Simulation summary

We ran HSE06 on a neutral Ag vacancy (V_Ag) in Au5Ag4 [I4/mmm] (27-atom host supercell, Au-rich regime) (remark: doubtful: it includes the strain energy of another functional's geometry) and found that its defect formation energy is 0.55 eV. We ran PBEsol on a (110)-oriented slab of ScAuZnAl (about 9 Å thick, with mercury in place of the outermost zinc) and found that its density of states within about 0.2 eV of the Fermi level is 0.398 states/eV per atom. We ran vdW-DF2 on Rb2CrH5 [P4/mmm] (remark: not the ground state) and found that its largest spin moment on one atom is 2.875 μB. We ran PBEsol on Bi at the Se position (Bi_Se) in AgInSe2 [R-3m] (substitution level 1/26) and found that its substitution energy is 1.34 eV. When the (110) surface of ScAg4 [I4/m] (4.6 Å film) is calculated with PBEsol, the surface energy is 1.36 J/m2. We ran r2SCAN+rVV10 on Mo substituting for Sn in L12 Pt3Sn [Pm-3m] (1 in 8) and found that its density of states within about 0.4 eV of the Fermi level is 0.436 states/eV per atom, its spin polarisation near the Fermi level is 19.36 %, its net spin moment of the cell is 1.879 μB and its largest spin moment on one atom is 1.338 μB. When the Au2Ag(100) surface [Pnma] (thickness t = 11.6 Å) is calculated with PBEsol, the density of states within about 0.2 eV of the Fermi level is 0.319 states/eV per atom. We ran vdW-DF on the HfVO4(001) surface [P21/c] (thickness t = 4.9 Å) and found that its ionization energy is 5.54 eV. When SnC6Si [I-4] is calculated with HSE06, the density is 5.194 g/cm³, the mean distance to the nearest neighbour is 1.702 Å, the lattice constant a is 4.223 Å, the lattice constant c is 7.847 Å and the mean distance from C to its 4 nearest neighbours is 1.745 Å. We ran PBEsol on Gd substituting for La in LaTiGe3 [P63/mmc] (1 in 6) and found that its density of states within about 0.4 eV of the Fermi level is 0.363 states/eV per atom, its spin polarisation near the Fermi level is -13.44 %, its net spin moment of the cell is 6.936 μB and its largest spin moment on one atom is 6.897 μB. When the AuCuIn(110) surface [I4mm] (thickness t = 9.6 Å) is calculated with SCAN (remark: doubtful), the work function is 4.62 eV. We ran PBEsol on CdZn4O5 [I-4] and found that its bulk modulus is 136 GPa. When Sn2Si4C3Ge3 [Pm] is calculated with r2SCAN, the lattice constant a is 6.665 Å, the lattice constant b is 3.238 Å and the lattice constant c is 9.282 Å. We ran r2SCAN on CrTiWN3 [P3m1] and found that its density of states within about 0.4 eV of the Fermi level is 0.502 states/eV per atom. We ran HSE06 on a neutral O vacancy (V_O) (3-fold site) in LiMnPO4 [Cmcm] (28-atom simulation cell) (remark: not the ground state) and found that its computed widest gap near the Fermi level is 4.333 eV, its computed gap between filled and empty levels is 4.333 eV, its net spin moment of the cell is 20 μB and its largest spin moment on one atom is 4.437 μB. When the (010) surface of Y6C2NTe3 [C2/m] (16.9 Å film) is calculated with HSE06 (remark: doubtful: it includes the strain energy of another functional's geometry), the surface energy is 1.21 J/m2. We ran HSE06 on the neutral O interstitial (O_i) in Cu2In3Ga [P-4m2] (24-atom simulation cell) and found that its density of states within about 0.4 eV of the Fermi level is 0.275 states/eV per atom. When the ZrCuSi(001) surface [Pnma] (thickness t = 3.6 Å) is calculated with HSE06, the work function is 3.35 eV. When TiWB2 [Pmc21] is calculated with PET-OMAD-S (machine-learned potential), the bulk modulus is 263 GPa. In experiments on LaNbO4 (monoclinic fergusonite, C2/c), the band gap is 4.35 eV (powder, UV-vis diffuse reflectance). When LaNbO4 [P21] is calculated with HSE06, the computed widest gap near the Fermi level is 4.520 eV and the computed gap between filled and empty levels is 4.520 eV. We ran TM on the Pd3S2(10-11) surface [R32] (thickness t = 8.7 Å) and found that its work function is 4.80 eV. When Zn at the Si position (Zn_Si) in MgNi2Si2 [I4/mmm] (substitution level 1/10) is calculated with r2SCAN+rVV10, the density of states within about 0.4 eV of the Fermi level is 0.446 states/eV per atom. We ran r2SCAN on the MgRuRhSi(110) surface [F-43m] (thickness t = 8.4 Å) and found that its surface energy is 1.93 J/m2. We ran r2SCAN+D3(BJ) on a neutral Se-on-Te antisite defect (Se_Te) (site 1 of 4) in Hf3Zr2Se6Te4 [P3m1] (45-site supercell, all Δμ = 0 relative to the elemental phases) and found that its defect formation energy is -0.87 eV.